Task: estimate the PET-OMat-S (machine-learned potential) result for Fe [Fd-3m].
Answer: mean atomic volume 12.0 A^3/atom
When Fe (Im-3m) is measured, the volume is 11.73 Å³/atom (diffraction).

Task: estimate the PET-OMat-S (machine-learned potential) result for ZnZr2 [I4/mmm].
Answer: mean atomic volume 20.5 A^3/atom

Task: estimate the MACE-MPA-0 (machine-learned potential) result for CdHgSTe [R3m].
Answer: mean atomic volume 31.9 A^3/atom

Task: estimate the EAM (force field) result for hcp Al [P6_3/mmc].
Answer: mean atomic volume 17.0 A^3/atom
Measurements on Al (Fm-3m) find a volume of 16.41 Å³/atom (diffraction).

Task: estimate the DFT-PBEsol result for Ni2GeSi [P21/m].
Answer: mean atomic volume 12.5 A^3/atom

Task: estimate the DFT-PBEsol result for BaFNSr [R3m].
Answer: mean atomic volume 20.4 A^3/atom

Q: What does DFT-PBEsol give for Lu3O3S3Y [Pm]?
A: The mean atomic volume is 17.8 A^3/atom.

Task: estimate the DFT (LDA) result for Co2PdSi6 [P-3m1].
Answer: mean atomic volume 13.3 A^3/atom

Task: estimate the DFT-PBEsol result for Ba2Pd4PNSb2 [P4mm].
Answer: mean atomic volume 21.6 A^3/atom

Task: estimate the SevenNet-0 (machine-learned potential) result for CuZr [R-3m].
Answer: mean atomic volume 17.5 A^3/atom

Task: estimate the MACE-MPA-0 (machine-learned potential) result for Ir2NiPdSi4 [Pm].
Answer: mean atomic volume 14.0 A^3/atom

Q: What does AM05 give for HfO4Ti [P2/c]?
A: The mean atomic volume is 12.6 A^3/atom.

Task: estimate the DFT-r2SCAN result for Al4NiZn [I422].
Answer: mean atomic volume 14.5 A^3/atom

Task: estimate the PBE+D3(BJ) result for zinc-blende BSb.
Answer: mean atomic volume 17.7 A^3/atom

Task: estimate the DFT-PBEsol result for OSe3Zn4 [P-43m].
Answer: mean atomic volume 19.3 A^3/atom

Q: What does DFT-PBE give for AsIn2Sb [P3m1]?
A: The mean atomic volume is 33.0 A^3/atom.

Q: What does PBE+D3(BJ) give for Be2CdSe4Zn [Cm]?
A: The mean atomic volume is 20.7 A^3/atom.

Task: estimate the DFT-PBEsol result for GeN4SiSn [Pm].
Answer: mean atomic volume 13.0 A^3/atom

Task: estimate the SevenNet-l3i5 (machine-learned potential) result for tetragonal AuCsI3 [I4/mmm].
Answer: mean atomic volume 44.4 A^3/atom
In the lab, it shows a volume of 41.49 Å³/atom (297 K, diffraction).

Task: estimate the SevenNet-l3i5 (machine-learned potential) result for F4MgZn [I4_1md].
Answer: mean atomic volume 11.8 A^3/atom

Task: estimate the PET-OMat-S (machine-learned potential) result for D022 CrNi3 (remark: not the ground state).
Answer: mean atomic volume 11.0 A^3/atom

Task: estimate the DFT-PBE result for c-BP.
Answer: mean atomic volume 11.7 A^3/atom
In experiments on BP (F-43m), the volume is 11.68 Å³/atom (diffraction).

Q: What does DFT-PBEsol give for ZnAlGaSe4 [I-4]?
A: The mean atomic volume is 23.5 A^3/atom.

Q: What does PET-OMat-S (machine-learned potential) give for wurtzite CdTe [P63mc]?
A: The mean atomic volume is 36.4 A^3/atom.
In the lab, CdTe (F-43m) shows a volume of 34.01 Å³/atom (diffraction).

Q: What does CHGNet 0.3.0+D3(BJ) (machine-learned potential) give for Cd4S3Te [P-43m]?
A: The mean atomic volume is 27.5 A^3/atom.

Task: estimate the DFT-PBEsol result for As2Hf2Mn [Cm].
Answer: mean atomic volume 17.1 A^3/atom

Q: What does DFT-PBE give for Ge4SiSn3 [P-43m]?
A: The mean atomic volume is 27.7 A^3/atom.

Task: estimate the DFT-PBE result for AsBrCrCu [R3m].
Answer: mean atomic volume 20.7 A^3/atom

Q: What does DFT (LDA) give for Al8C3Si3 [Cm]?
A: The mean atomic volume is 15.1 A^3/atom.

Task: estimate the DFT-PBEsol result for Cu2Sb2Sr [P4/nmm].
Answer: mean atomic volume 21.7 A^3/atom

Q: What does MACE-MPA-0 (machine-learned potential) give for PdPtCo2O4 [P2/m]?
A: The mean atomic volume is 10.9 A^3/atom.

Task: estimate the SevenNet-l3i5 (machine-learned potential) result for Al2AsP [R3m].
Answer: mean atomic volume 22.0 A^3/atom